Calculations on WMo3 [C2/m] with HSE yield an average DOS within approximately ±0.4 eV of the Fermi level of 0.425 states/eV per atom.
Calculations on tetragonal VCuAs [P4/nmm] with r²SCAN yield an average DOS within approximately ±0.4 eV of the Fermi level of 0.565 states/eV per atom and a highest phonon frequency at q = 0 for the cell used in the calculation of 335.6 cm-1.
Calculations on rock-salt mercury(II) selenide with MS2 yield an average DOS within approximately ±0.4 eV of the Fermi level of 0.483 states/eV per atom.
With LDA, we obtain for D0c Pt3Al an average DOS within approximately ±0.4 eV of the Fermi level of 0.487 states/eV per atom.
Calculations on orthorhombic Nb2CoNi5 [C222] with r²SCAN yield an average DOS within approximately ±0.4 eV of the Fermi level of 0.754 states/eV per atom, a highest phonon frequency at q = 0 for the cell used in the calculation of 259.1 cm-1 and an energy relative to the composition-weighted average of NbCo3 and NbNi3 in their I4/mmm forms of 21.40 meV atom⁻¹.
With LDA, we obtain for tetragonal Sc2Au2CdCu [I4/mmm] an average DOS within approximately ±0.4 eV of the Fermi level of 0.342 states/eV per atom.
Calculations on CrCu3Te2Se2 [Cmm2] with r²SCAN yield an average DOS within approximately ±0.4 eV of the Fermi level of 0.444 states/eV per atom, a spin polarisation in the vicinity of the Fermi level of 38.24 %, a highest phonon frequency at q = 0 for the cell used in the calculation of 311.2 cm-1, a max. atomic spin moment m_s of 2.142 μB and an energy relative to the composition-weighted average of CrCu3Se4 and CrCu3Te4 in their P-43m forms of 2.266 meV atom⁻¹.
Calculations on orthorhombic CaNiAgSi2 [F222] with GGA-PBEsol yield an average DOS within approximately ±0.4 eV of the Fermi level of 0.518 states/eV per atom.
With GGA-PBEsol, we obtain for rhombohedral Sn7Si9 [R3m] an average DOS within approximately ±0.4 eV of the Fermi level of 0.173 states/eV per atom, a G_H of 30.41 GPa, an aggregate Young's modulus Y (VRH) of 78.25 GPa, a C11 of 100.0 GPa, a C12 of 44.02 GPa and a C13 of 33.69 GPa.
Calculations on tetragonal Mn2FeCoAl8 [I4/mmm] with HSE yield an average DOS within approximately ±0.4 eV of the Fermi level of 0.177 states/eV per atom, a spin polarisation in the vicinity of the Fermi level of -35.82 % and a max. atomic spin moment m_s of 1.391 μB.
Calculations on Sn2Si3Se6 [C2] with HSE yield an average DOS within approximately ±0.4 eV of the Fermi level of 0.165 states/eV per atom.
With vdW-DF3-opt2, we obtain for tetragonal Ti2PdAl8 [P4/mmm] an average DOS within approximately ±0.4 eV of the Fermi level of 0.493 states/eV per atom.
Calculations on SnGe [F-43m] with HSE yield an average DOS within approximately ±0.4 eV of the Fermi level of 0.039 states/eV per atom and a mixing energy relative to Ge and Sn in the Fd-3m structure of 33.40 meV atom⁻¹.
With LDA, we obtain for tetragonal Cu3AsSe4 [I-42m] an average DOS within approximately ±0.4 eV of the Fermi level of 0.425 states/eV per atom.
Calculations on tetragonal TiAlCo2 [P4/mmm] with GGA-PBEsol yield an average DOS within approximately ±0.4 eV of the Fermi level of 0.689 states/eV per atom, a spin polarisation in the vicinity of the Fermi level of 17.02 %, a highest phonon frequency at q = 0 for the cell used in the calculation of 367.5 cm-1 and a max. atomic spin moment m_s of 0.411 μB. Measurements on TiAlCo2 (Fm-3m) find an ordered moment of 0.35 μB (for Co).
With LDA, we obtain for rhombohedral CaMgPtGaO6 [R3] an average DOS within approximately ±0.4 eV of the Fermi level of 0.443 states/eV per atom.
With LDA, we obtain for trigonal TaTiN2 [P31m] an average DOS within approximately ±0.4 eV of the Fermi level of 0.421 states/eV per atom.
With optB86b-vdW, we obtain for monoclinic Pt3S2SeOTe2 [Cm] an average DOS within approximately ±0.4 eV of the Fermi level of 0.230 states/eV per atom.
Calculations on Y3AgZn2 [P4/mmm] with r2SCAN+SOC yield an average DOS within approximately ±0.4 eV of the Fermi level of 0.742 states/eV per atom.
With LDA, we obtain for Mg3Zn3Y4Mn2 [I4/mmm] an average DOS within approximately ±0.4 eV of the Fermi level of 0.869 states/eV per atom, a spin polarisation in the vicinity of the Fermi level of -16.57 % and a max. atomic spin moment m_s of 3.962 μB.
Calculations on HfRh2Zn [Immm] with vdW-DF-C09 yield an average DOS within approximately ±0.4 eV of the Fermi level of 0.288 states/eV per atom.
Calculations on tetragonal Sn2MnO4 [P42/mbc] with GGA-PBEsol (remark: not the ground state) yield an average DOS within approximately ±0.4 eV of the Fermi level of 0.199 states/eV per atom, a spin polarisation in the vicinity of the Fermi level of -14.88 % and a max. atomic spin moment m_s of 2.475 μB.
Calculations on tetragonal Pb3GeO8 [P-4m2] with r²SCAN yield an average DOS within approximately ±0.4 eV of the Fermi level of 0.092 states/eV per atom.
Calculations on cubic SrYAl4 [F-43m] with AM05 yield an average DOS within approximately ±0.4 eV of the Fermi level of 0.547 states/eV per atom.